Calculated properties

Q: What does LDA give for a (0 0 1) slab of IrPTe (No. 61) (12.2 Å thick film)?
A: The electron affinity is 4.47 eV.

Q: What does MACE-MPA-0 (machine-learned potential) give for Ru substituting for Os in alpha-OsP4 (P21/c) (1 in 6)?
A: The ΔE_sub is -0.26 eV.

Task: estimate the HSE06 result for a (1 1 0) slab of RhAuGa3 (No. 12) (8.7 Å thick film).
Answer: theoretical bandgap energy 0.00 eV

Task: estimate the PBEsol result for the (001) surface of V3CrMn (Cmcm) (4.0 Å film).
Answer: electronic density of states near the Fermi level (within about 0.2 eV) 1.543 states/eV per atom

In the lab, BiPO4 (P21/c) shows an optical gap of 3.8 eV (from a Tauc plot for an indirect gap, at an unstated temperature, by diffuse reflectance, on a powder).
Task: estimate the r²SCANh result for a Sb dopant on a P site (Sb_P) in hexagonal BiPO4 (No. 152) (1 out of 6).
Answer: theoretical largest spacing between adjacent energy levels near the Fermi level 4.282 eV and theoretical highest occupied to lowest unoccupied eigenvalue gap 4.282 eV

Q: What does PET-MAD-S 1.6+D3(BJ) (machine-learned potential) give for neutral Li in an interstitial position (Li_i) in InAl5N5P (No. 8) (36-site supercell, all Δμ = 0 relative to the elemental phases)?
A: The ΔE_f is 0.31 eV.

Q: What does r²SCAN+D3(BJ) give for a free-standing 2D crystal of WMoTe4 (No. 31) (1 monolayer)?
A: The ⟨d_NN⟩ is 2.738 angstrom, the thickness t measured between outermost atomic centres is 4.130 angstrom, the cell length a is 3.478 angstrom and the unit-cell parameter b is 6.296 angstrom.

Q: What does r2SCAN give for a (11-20) slab of Sc4Pd2NiZn (No. 166) (6.9 Å thick film)?
A: The E_surf is 1.32 J m-2.

Q: What does SevenNet-0 (machine-learned potential) give for a Sn dopant on a S site (Sn_S) (site 1 of 3) in GeS2 (No. 43) (1 out of 24)?
A: The ΔE_sub is 0.45 eV.

Q: What does HSE06 give for a (100)-oriented film of Nb3W4Mo4 (roughly 14 angstroms thick, using the ordered phase's crystallographic axes, outermost tungsten atoms replaced by tantalum)?
A: The work function φ is 3.82 eV.

Task: estimate the PBEsol+D3 result for Ga4NP2As (No. 115).
Answer: theoretical largest spacing between adjacent energy levels near the Fermi level 0.279 eV and theoretical highest occupied to lowest unoccupied eigenvalue gap 0.279 eV

Q: What does PBEsol give for a Hg dopant on an Au site (Hg_Au) (site 2 of 3) in Au5Cu6Zn (No. 71) (1 out of 15)?
A: The electronic density of states near the Fermi level (within about 0.4 eV) is 0.298 states/eV per atom.

Q: What does r2SCAN give for a neutral Ca interstitial (Ca_i) in Ba5Ca (No. 123) (Ca-rich limit, 24-atom supercell)?
A: The ΔE_f is 1.42 eV.

Task: estimate the r²SCAN+rVV10 result for neutral antisite Zn on the Cu sublattice (Zn_Cu) (site 1 of 4) in Cu9ZnGa2 (No. 123) (periodic cell with 48 atoms).
Answer: electronic density of states near the Fermi level (within about 0.4 eV) 0.274 states/eV per atom

Q: What does r²SCAN+D3(BJ)-ATM+SOC give for a (1 0 0) slab of Y5Bi4Se (No. 87) (9.7 Å thick film) (remark: doubtful)?
A: The electronic density of states near the Fermi level (within about 0.2 eV) is 0.410 states/eV per atom.

Q: What does PET-OMat-S (machine-learned potential) give for Pt substituting for Sn in chalcopyrite CdSnP2 (I-42d) (1 in 8)?
A: The ΔE_sub is 0.88 eV.

Task: estimate the WC result for neutral antisite Ti on the vanadium sublattice (Ti_V) in a sheet of TiV2Se6 (27-site supercell, all Δμ = 0 relative to the elemental phases) (remark: doubtful: it includes the strain energy of another functional's geometry).
Answer: ΔE_f -1.35 eV

Q: What does rVV10 give for Te substituting for S (site 1 of 5) in Sn3PtS5Se3 (Pm) (1 in 10)?
A: The ΔE_sub is 0.84 eV.

Q: What does HISS give for a neutral missing Mo atom (V_Mo) (site 1 of 3) in Mo3MnGa2C2 (No. 156) (periodic cell with 32 atoms)?
A: The electronic density of states near the Fermi level (within about 0.4 eV) is 0.268 states/eV per atom, the spin polarization P close to the Fermi level is 10.68 %, the net spin magnetization integrated over the cell is 10.38 μB and the maximum local spin moment is 3.330 μB.

Q: What does HSE06 give for Ca5MgTe4S2 (C2/m)?
A: The theoretical bandgap energy is 2.54 eV.

Q: What does HSE06 give for neutral H in an interstitial position (H_i) in Ca2LaFeO6 (No. 148) (40-site supercell, all Δμ = 0 relative to the elemental phases) (remark: not the ground state; doubtful: it includes the strain energy of another functional's geometry)?
A: The ΔE_f is -1.50 eV.

Q: What does HSE06 give for a (0 1 0) slab of Nb5V (No. 12) (6.8 Å thick film) (remark: doubtful: it includes the strain energy of another functional's geometry)?
A: The E_surf is 2.16 J m-2.

In experiments on LaMnO3 (Pnma), the ordered moment is 3.7 μB (for Mn).
Task: estimate the r2SCAN result for LaMnO3 (Pnma).
Answer: maximum local spin moment 3.556 μB

Q: What does r2SCAN give for YGe2 (No. 70)?
A: The electronic density of states near the Fermi level (within about 0.4 eV) is 0.340 states/eV per atom.